First-principles data

MACE-MPA-0+D3(BJ) (machine-learned potential) gives O8SnTi3 [P3m1] a formation energy from the elements of -2.6 eV per atom.

PET-OMAD-S (machine-learned potential) predicts that As3SbTa5 [Cm] has a formation energy from the elements of -0.5 eV per atom.

PET-OMat-S (machine-learned potential) predicts that Co4Sb4TiZr3 [P-43m] has a formation energy from the elements of -0.7 eV per atom.

DFT-PBE gives tetragonal germanium dioxide a formation energy from the elements of -1.6 eV per atom. When it is measured, the formation enthalpy is -580.1 kJ/mol (298.15 K).

r²SCAN+D3(BJ) predicts that SSb6Se4Te4 [Cm] has a formation energy from the elements of -0.2 eV per atom.

rev-vdW-DF2 gives CGe2Si3 [I-4m2] (remark: doubtful: it includes the strain energy of another functional's geometry) a formation energy from the elements of 0.3 eV per atom.

DFT (LDA) predicts that Al2In4N3P3 [Cm] (remark: doubtful: it includes the strain energy of another functional's geometry) has a formation energy from the elements of -0.3 eV per atom.

MACE-MPA-0 (machine-learned potential) gives ZrWC2 [P-6m2] a formation energy from the elements of -0.2 eV per atom.